compound	space group	case	expt.	theory	remark	result
monoclinic Au8In	#12	-	-	DFT (PBEsol)	-	a-axis length 9.565 Å; b-axis lattice constant 8.694 Å; unit-cell parameter c 4.183 Å; density 17.92 g/cc; average nearest-neighbor distance ⟨dNN⟩ 2.869 Å; conventional unit cell angle β 115.7 deg
orthorhombic InGaPSb	#25	-	-	r2SCAN meta-GGA	-	a-axis length 4.226 Å; b-axis lattice constant 4.251 Å; unit-cell parameter c 12.07 Å
KBrF4	I4/mcm	-	a = 6.1, c = 11.051 Å (single crystal, 100 K, single-crystal X-ray diffraction)	HSE06 hybrid DFT	-	a-axis length 6.261 Å; unit-cell parameter c 11.20 Å
tetragonal Tl2HgSnSe4	#121	Cu substitutional on Hg (Cu_Hg), 1 in 4	-	r2SCAN meta-GGA	-	a-axis length 8.093 Å; unit-cell parameter c 6.921 Å; average distance from the dopant site to its 4 nearest neighbors 2.504 Å; relative variation of the volume per atom -2.283 %
rhombohedral Ag4Cu	#166	-	-	r2SCAN meta-GGA	-	a-axis length 2.857 Å; unit-cell parameter c 34.40 Å; density 10.14 g/cc; average nearest-neighbor distance ⟨dNN⟩ 2.756 Å; minimum nearest-neighbour distance 2.688 Å
tetragonal titanium trialuminide	#139	Cd substitutional on Ti (Cd_Ti) (site 2 of 2), 25% Cd	-	r2SCAN meta-GGA	-	a-axis length 3.942 Å; unit-cell parameter c 33.16 Å; average distance from the dopant site to its 12 nearest neighbors 2.898 Å; relative variation of the volume per atom 3.242 %
monoclinic Sc5ZrRh6	#12	-	-	r2SCAN meta-GGA	-	a-axis length 4.576 Å; b-axis lattice constant 13.72 Å; unit-cell parameter c 6.417 Å
orthorhombic Mn2HfWO8	#65	-	-	HSE06 hybrid DFT	not the ground state	a-axis length 6.496 Å; b-axis lattice constant 7.108 Å; unit-cell parameter c 5.990 Å; density 7.207 g/cc; average nearest-neighbor distance ⟨dNN⟩ 1.922 Å; minimum nearest-neighbour distance 1.885 Å
hexagonal Bi2Si3O9	#176	Mg substitutional on Bi (Mg_Bi), 1 in 4	-	r2SCAN meta-GGA	-	a-axis length 6.683 Å; unit-cell parameter c 9.676 Å; average distance from the dopant site to its 3 nearest neighbors 1.983 Å; relative variation of the volume per atom -2.991 %
triclinic MgGa2Se2Te2	#1	-	-	r2SCAN meta-GGA	-	a-axis length 5.966 Å; b-axis lattice constant 6.034 Å; unit-cell parameter c 6.981 Å
tetragonal NiGa5	#140	Pt substitutional on Ni (Pt_Ni), 1 in 4	-	r2SCAN meta-GGA	-	a-axis length 6.314 Å; unit-cell parameter c 9.687 Å; average distance from the dopant site to its 10 nearest neighbors 2.647 Å; relative variation of the volume per atom 2.272 %
tetragonal MgIrZn2	#119	-	-	r2SCAN meta-GGA	-	a-axis length 3.768 Å; unit-cell parameter c 8.133 Å; density 9.988 g/cc; average nearest-neighbor distance ⟨dNN⟩ 2.664 Å; minimum nearest-neighbour distance 2.664 Å
CaNb2Ru3	P4/mmm	Zr substituting for Nb, 1 in 8	-	r2SCAN meta-GGA	-	a-axis length 3.197 Å; unit-cell parameter c 10.19 Å; average distance from the dopant site to its 8 nearest neighbors 2.748 Å; relative variation of the volume per atom 0.729 %
trigonal tantalum disilicide	#151	As substitutional on Si (As_Si), 1 in 18	-	r2SCAN meta-GGA	-	a-axis length 4.792 Å; unit-cell parameter c 6.569 Å; average distance from the dopant site to its 14 nearest neighbors 2.877 Å; relative variation of the volume per atom 0.624 %
K4OBr2	I4/mmm	S substituting for Br, 1 in 10	-	r2SCAN meta-GGA	-	a-axis length 5.101 Å; unit-cell parameter c 16.50 Å; average distance from the dopant site to its 9 nearest neighbors 3.295 Å; relative variation of the volume per atom -1.717 %
MoN	P3m1	Re substituting for Mo, 1 in 18	-	r2SCAN meta-GGA	-	a-axis length 2.858 Å; unit-cell parameter c 2.850 Å; average distance from the dopant site to its 6 nearest neighbors 2.207 Å; relative variation of the volume per atom 0.079 %